DFT results

crystal & symmetry & system & lab value & method & remark & result \\
\hline
marcasite-type FeSe2 & Pnnm & - & - & DFT-r2SCAN & - & longest Se–X distance (X = first-shell neighbor) 2.531 Å \\
ordered In₀.₅Ga₀.₅S & Pmn2₁, no. 31 & - & - & DFT-r2SCAN & without LO-TO splitting & ω_max(Γ) 371 cm⁻¹ \\
Ni5ZnSe & P4/mmm & - & - & SevenNet-l3i5 (machine-learned potential) & - & ΔHf -0.10 eV per atom \\
Ir₂Cu₃Al₃ & P-62m, no. 189 & - & - & DFT-r2SCAN & - & atomic volume 13.8 Å³/atom \\
Ce6Ga2ON & Fm-3m & - & - & PBEsol+SOC & - & largest local magnetic moment (spin contribution) 0.461 μ_B; max. abs. orbital moment on a single atom 0.234 μ_B; mixing energy relative to Ce₃GaN and Ce₃GaO in the Pm-3m structure -8.648 meV atom⁻¹ \\
chalcopyrite CdGeAs₂ & - & +3% strain applied along the [110] axis & CdGeAs2 (I-42d): highest zone-centre phonon 274 cm⁻¹ (at room temperature, by Raman scattering, on a slice of an ingot) & DFT (LDA) & without LO-TO splitting & ω_max(Γ) 264 cm⁻¹ \\
PdNi₃Si₄ & Amm2, no. 38 & ε_biax = +2% in the (100) plane & - & DFT-PBEsol & - & electronic density of states near the Fermi level (within about 0.2 eV) 0.291 states/eV per atom; strain energy 5.219 meV atom⁻¹; average in-plane stress (tensile positive) 3.396 GPa \\
Mg2CdZnTe4 & I-42m & - & - & DFT-HSE06 & - & average electron effective mass 0.15 m0 \\
Sc2SnAs & R-3m & - & - & mBEEF & - & electronic density of states near the Fermi level (within about 0.2 eV) 0.328 states/eV per atom; mean carrier speed at the Fermi energy 5.715 10⁵ m/s \\
Al₈Ga & I4/mmm, no. 139 & - & - & DFT-HSE06 & - & electronic density of states near the Fermi level (within about 0.2 eV) 0.344 states/eV per atom \\
BaSrZnAs₂ & Cmc2₁, no. 36 & - & - & DFT-r2SCAN & - & ΔHf -1.17 eV per atom \\
MoCl3 & R-3c & - & MoCl3 (phase not stated): density 3.74 g/cm³ & DFT-HSE06 & not the ground state & mass per unit volume 3.661 g cm⁻³; mean nearest-neighbour (NN) spacing 2.459 Å; length of lattice vector a 6.158 Å; c-axis length 16.76 Å; average Cl-site bond length (2 nearest neighbors) 2.459 Å \\